DFT results

Task: estimate the SevenNet-0+D3(BJ) (machine-learned potential) result for monoclinic SrTiF5 (C2/c).
Answer: volume per atom 16.6 A^3/atom

Q: What does hybrid DFT (HSE06) give for rhombohedral MgMoBr6 (R-3)?
A: The volume per atom is 27.9 A^3/atom.

Task: estimate the DFT-PBEsol result for rhombohedral ordered ScSe0.5S0.5 (R-3m).
Answer: volume per atom 18.3 A^3/atom

Measurements on WSi2 (I4/mmm) find a volume of 13.48 Å³/atom (diffraction).
Q: What does SevenNet-0 (machine-learned potential) give for hexagonal WSi2 (P6222)?
A: The volume per atom is 13.7 A^3/atom.

Q: What does MACE-MPA-0 (machine-learned potential) give for trigonal InAlBP3 (P3m1)?
A: The volume per atom is 19.7 A^3/atom.

Q: What does hybrid DFT (HSE06) give for orthorhombic RhNiAl2 (Cmmm) (remark: doubtful: it relaxed to a cell whose proportions differ from the given one's by over 8%)?
A: The volume per atom is 12.6 A^3/atom.

Q: What does rev-vdW-DF2 give for rhombohedral GeSb2Te4 (R3m)?
A: The volume per atom is 31.7 A^3/atom.

Q: What does HISS give for orthorhombic CaPd2As2P2 (Immm)?
A: The volume per atom is 20.5 A^3/atom.